Simulation summary

Sr2Bi2O2Se3 [C2/m] / DD-r2SCANH / computed VBM–CBM gap: 1.98 eV
palmierite-type Sr<sub>3</sub>V<sub>2</sub>O<sub>8</sub>, -3.6% biaxial strain in (0001), no Poisson relaxation / HSE06 / computed VBM–CBM gap: 5.34 eV; vs expt.: unstrained Sr3V2O8 (R-3m): band gap 3.75 eV (powder, UV-vis diffuse reflectance)
monoclinic ZnN<sub>2</sub>F<sub>2</sub> [C2/m, monoclinic] / r2SCAN+D3(BJ) / computed VBM–CBM gap: 5.54 eV
tetragonal SnSi<sub>2</sub> [I-4m2, tetragonal], with the lattice vectors of GeSi<sub>2</sub> / r²SCAN (remark: doubtful: the gap is so narrow that the bands may be crossed or inverted) / computed VBM–CBM gap: 0.07 eV
rhombohedral As<sub>2</sub>Ga<sub>2</sub>AlSb<sub>5</sub> [R3m, rhombohedral] / LAK / computed VBM–CBM gap: 0.00 eV
monoclinic Rb<sub>2</sub>KInI<sub>3</sub>Br [Pm, monoclinic] / HSE06 / computed VBM–CBM gap: 3.71 eV
3R-WS<sub>2</sub>, +3.6% shear deformation between [11-20] and [1-100] / HSEsol / computed VBM–CBM gap: 1.64 eV; vs expt.: unstrained WS2 (3R, R3m): optical gap 2.07 eV
trigonal Pb<sub>4</sub>Cd<sub>2</sub>Se<sub>5</sub>Te [P-3m1, trigonal] / LDA / computed VBM–CBM gap: 0.23 eV